Calculated properties

Q: What does DFT (r2SCAN) give for NbTaC2 (#174) (+1.6% (0001) biaxial strain)?
A: The lattice strain perpendicular to the (0001) planes is -1.312 %.

Q: What does revPBE give for Ni3Pd (#123) (-2.4% axial strain in the [110] direction)?
A: The total magnetic moment per atom is 0.59 μB/atom.
As measured, unstrained Ni0.75Pd0.25 (alloy, Fm-3m) has a saturation moment per atom of 0.59 μB.